Calculations on a neutral S-on-Hg antisite (site 2 of 2) in CdHg3S2Te2 (Amm2) (32-atom cell) with HSE06 yield a calculated width of the largest electronic gap close to EF of 0.686 eV and a calculated E_gap (HOMO-LUMO) of 0.686 eV. With r2SCAN, we obtain for Rb3NiO2 (P41212) a calculated width of the largest electronic gap close to EF of 0.754 eV and a calculated E_gap (HOMO-LUMO) of 0.754 eV. With HSE06, we obtain for H incorporated on the O sublattice (H_O) (site 1 of 2) in strontium zinc oxide (Pna21, no. 33) (1-in-16 replacement) (remark: doubtful: the cells may differ in a second way, such as a distortion that only some of them made, so their differences needn't come from the stated change) a calculated width of the largest electronic gap close to EF of 3.248 eV. When SrZnO2 (Pnma) is measured, the band gap is 3.95 eV (nanostructure, optical absorption edge). Calculations on a neutral missing Al atom (V_Al) (site 3 of 3) in ScAl2N3 (P-6m2, no. 187) (48 atoms per supercell) with HSE06 (remark: doubtful: the moment doesn't fit the electron count, so bands are partly filled on this k-mesh) yield a calculated width of the largest electronic gap close to EF of 2.782 eV, a calculated E_gap (HOMO-LUMO) of 0.000 eV, a net spin magnetisation per cell of 2.5 Bohr magnetons and a largest on-site spin moment of 0.445 Bohr magnetons. Calculations on a neutral Te vacancy (site 5 of 5) in Sb6STe8 (Cm) (30-atom cell) with B3LYP yield a calculated width of the largest electronic gap close to EF of 1.215 eV and a calculated E_gap (HOMO-LUMO) of 1.215 eV. Calculations on V substituting for Ti (site 3 of 3) in Ti3SiO8 (Pm) (1 in 6) with r2SCAN50 yield a calculated width of the largest electronic gap close to EF of 7.551 eV, a calculated E_gap (HOMO-LUMO) of 7.551 eV, a net spin magnetisation per cell of 1 Bohr magnetons and a largest on-site spin moment of 0.821 Bohr magnetons. Calculations on As incorporated on the Bi sublattice (As_Bi) in PbBiO2Cl (P21/m, no. 11) (1-in-8 replacement) with HISS yield a calculated width of the largest electronic gap close to EF of 3.447 eV and a calculated E_gap (HOMO-LUMO) of 3.447 eV. Experimentally, PbBiO2Cl (alloy, I4/mmm) has a band gap of 2.4 eV (absorption edge in diffuse reflectance at ambient pressure). With r2SCAN, we obtain for Hf incorporated on the Sr sublattice (Hf_Sr) (9-fold site) in n = 2 Ruddlesden–Popper Sr3Ti2O7 (with 8.33% hafnium) (remark: doubtful: the moment doesn't fit the electron count, so bands are partly filled on this k-mesh) a calculated width of the largest electronic gap close to EF of 2.590 eV and a calculated E_gap (HOMO-LUMO) of 0.000 eV. Experiment gives undoped Sr3Ti2O7 (I4/mmm) a band gap of 3.44 eV (powder, 295 K, diffuse reflectance). Calculations on O incorporated on the Cl sublattice (O_Cl) in PbN3Cl (P21/m, no. 11) (1-in-6 replacement) with r2SCAN+rVV10 yield a calculated width of the largest electronic gap close to EF of 3.118 eV and a calculated E_gap (HOMO-LUMO) of 0.000 eV. With HSE06, we obtain for InAl7P4As4 (Pm) a calculated width of the largest electronic gap close to EF of 2.297 eV and a calculated E_gap (HOMO-LUMO) of 2.297 eV. With HSE06, we obtain for Pd incorporated on the Cu sublattice (Pd_Cu) in 3R-copper gallium oxide (with 14.3% palladium) (remark: doubtful) a calculated width of the largest electronic gap close to EF of 0.927 eV. In experiments on undoped CuGaO2 (R-3m), the band gap is 2.55 eV (powder, optical absorption). With TASK, we obtain for Na substituting for Mg in MgO2 (Pa-3) (1 in 16) a calculated width of the largest electronic gap close to EF of 5.046 eV and a calculated E_gap (HOMO-LUMO) of 0.000 eV. Measurements on MgO2 (Pa-3) find an optical gap of 4.41 eV (nanostructure, UV-Vis absorption). Calculations on Ba2BiNbO6 (C2/c, no. 15) with mBEEF yield a calculated width of the largest electronic gap close to EF of 2.509 eV and a calculated E_gap (HOMO-LUMO) of 2.509 eV. When Ba2BiNbO6 (double perovskite, R-3) is measured, the band gap is 2.8 eV (film, 300 K, UV-vis-NIR absorption). Calculations on Ta incorporated on the vanadium sublattice (Ta_V) (site 2 of 3) in Ba2V3O9 (P21, no. 4) (1-in-6 replacement) with PBEsol yield a calculated width of the largest electronic gap close to EF of 1.947 eV and a calculated E_gap (HOMO-LUMO) of 0.175 eV. Calculations on a neutral He interstitial (He_i) in K2Pd3Se4 (Fddd, no. 70) (36 atoms per supercell) with DD-RSH-CAM yield a calculated width of the largest electronic gap close to EF of 2.176 eV and a calculated E_gap (HOMO-LUMO) of 2.176 eV. With mBEEF, we obtain for a neutral missing Pb atom (V_Pb) (site 3 of 3) in Pb6CdTe7 (I4/mmm, no. 139) (28 atoms per supercell) (remark: doubtful: the moment doesn't fit the electron count, so bands are partly filled on this k-mesh) a calculated width of the largest electronic gap close to EF of 0.583 eV and a calculated E_gap (HOMO-LUMO) of 0.000 eV.